Calculated properties

Compound & Space group & Case & measured & Theory & Remark & Result \\
\hline
triclinic GaSnCsF6 & P1, No. 1 & neutral missing fluorine atom (v_F) (site 6 of 6), calculated in a cell of 27 atoms & - & DD-r2SCANH & - & calculated energy of the lowest unoccupied state relative to the highest occupied state 4.149 eV; total spin magnetic moment of the cell 1 Bohr magnetons; maximum spin magnetic moment on a single atom 0.138 Bohr magnetons \\
trigonal MnLiKCl6 & P312, No. 149 & - & - & PET-OMat-S (machine-learned potential) & - & volume per atom 27.2 Å³ per atom \\
rhombohedral Bi2CaSrO6 & R3, No. 146 & - & - & MACE-MPA-0 (machine-learned potential) & - & ν_VRH 0.315; longitudinal wave velocity of the polycrystalline aggregate 4.833 km s⁻¹; shear sound speed (polycrystalline) 2.510 km s⁻¹; θD from elastic constants 332.6 K \\
h-yttrium indate & - & copper at the indium position (Cu_In), 1-in-6 replacement & undoped YInO3 (P63cm): band gap 3.8 eV (powder, diffuse reflectance edge) & PBEsol & doubtful & calculated largest energy gap near the Fermi level 1.214 eV \\
orthorhombic ZnTa2Ti2(100) surface & Fmmm, No. 69 & thickness t = 5.2 Å & - & HSE06 & - & electron work function 3.70 eV \\
hexagonal CuMgP(11-20) surface & P63mc, No. 186 & thickness t = 5.9 Å & - & r2SCAN+rVV10 & doubtful: the cells may differ in a second way, such as a distortion that only some of them made, so their differences needn't come from the stated change & surface energy σ 1.07 J m⁻² \\
HfSn2Se6 & P-31m & - & - & HSE06+D3 & - & volume per atom 26.8 Å³ per atom \\
rhombohedral CoScCa3O6 & R-3c, No. 167 & zinc at the cobalt position (Zn_Co), 1-in-4 replacement & - & PBEsol & - & total spin magnetic moment of the cell 1 Bohr magnetons; maximum spin magnetic moment on a single atom 0.282 Bohr magnetons \\